PBEsol gives scandium aluminate [C2/m, #12] a density of 3.551 g/cm³, a mean distance to the nearest neighbour of 1.829 Å, a lattice constant a of 12.60 Å, a lattice constant b of 3.116 Å, a lattice constant c of 5.840 Å and a β of the conventional cell of 101.8 °. Measurements on ScAlO3 (perovskite, Pnma) find a density of 4.28 g/cm³.

PBE predicts that Mg4GeSnO8 [P3m1, #156] has a density of 4.143 g/cm³, a mean distance to the nearest neighbour of 1.926 Å, a lattice constant a of 6.119 Å, a lattice constant c of 5.150 Å and a mean distance from the Sn site to its 4 nearest neighbours of 1.979 Å.

PBE predicts that PbCuOS [Pmmm, #47] has a density of 7.191 g/cm³, a mean distance to the nearest neighbour of 2.312 Å, a lattice constant a of 3.942 Å, a lattice constant b of 4.133 Å, a lattice constant c of 4.519 Å and a mean distance from the Pb site to its 8 nearest neighbours of 2.927 Å.

r²SCAN predicts that Pb3C2Ge [P3m1, #156] has a density of 8.694 g/cm³, a mean distance to the nearest neighbour of 2.374 Å, a lattice constant a of 3.958 Å, a lattice constant c of 10.11 Å and a mean distance from the Pb site to its first shell of neighbours of 2.367 Å.

PBE predicts that Ca2TiSnO6 [P4/mmm] has a density of 4.519 g/cm³, a mean distance to the nearest neighbour of 2.129 Å, a lattice constant a of 5.617 Å, a lattice constant c of 3.991 Å and a mean distance from the Ca site to its 12 nearest neighbours of 2.814 Å.

PBEsol gives Ta2Co [I4/mcm] a density of 15.48 g/cm³, a mean distance to the nearest neighbour of 2.543 Å, a lattice constant a of 6.059 Å, a lattice constant c of 4.920 Å and a mean distance from the Co site to its 10 nearest neighbours of 2.560 Å. Measurements on Ta2Co (I4/mcm) find a = 6.116, c = 4.969 Å (diffraction).

PBEsol gives Hf2ZrGeO8 [Pmm2, #25] a density of 8.376 g/cm³, a mean distance to the nearest neighbour of 2.003 Å, a lattice constant a of 3.499 Å, a lattice constant b of 3.510 Å, a lattice constant c of 10.47 Å and a mean distance from the Ge site to its 4 nearest neighbours of 1.963 Å.

PBE+D3(BJ) predicts that ScSbSeTe2 [R3m, #160] has a density of 5.996 g/cm³, a mean distance to the nearest neighbour of 2.861 Å, a lattice constant a of 4.056 Å, a lattice constant c of 29.20 Å and a mean distance from the Sc site to its 6 nearest neighbours of 2.829 Å.

PBE+D3(BJ) predicts that indium oxide [Fdd2, #43] has a density of 7.382 g/cm³, a mean distance to the nearest neighbour of 2.127 Å, a lattice constant a of 10.41 Å, a lattice constant b of 15.04 Å, a lattice constant c of 3.191 Å and a mean distance from the In site to its 3 nearest neighbours of 2.157 Å. Experimentally, In2O3 (cubic, Ia-3) has a density of 7.18 g/cm³ (298 K).

PBEsol predicts that Cd6S3SeTe2 [Pmm2, #25] has a density of 5.406 g/cm³, a mean distance to the nearest neighbour of 2.605 Å, a lattice constant a of 4.326 Å, a lattice constant b of 4.327 Å, a lattice constant c of 18.13 Å and a mean distance from the Cd site to its 4 nearest neighbours of 2.642 Å.

LDA predicts that ZrTaSi4 [Pmma, #51] has a density of 6.967 g/cm³, a mean distance to the nearest neighbour of 2.531 Å, a lattice constant a of 3.619 Å, a lattice constant b of 3.582 Å, a lattice constant c of 14.14 Å and a mean distance from the Zr site to its 10 nearest neighbours of 2.758 Å.

r²SCAN+rVV10 predicts that B2NSb [C2/m, #12] (remark: doubtful: the cells may differ in a second way, such as a distortion that only some of them made, so their differences needn't come from the stated change) has a density of 5.064 g/cm³, a mean distance to the nearest neighbour of 1.695 Å and a mean distance from the Sb site to its 3 nearest neighbours of 2.387 Å.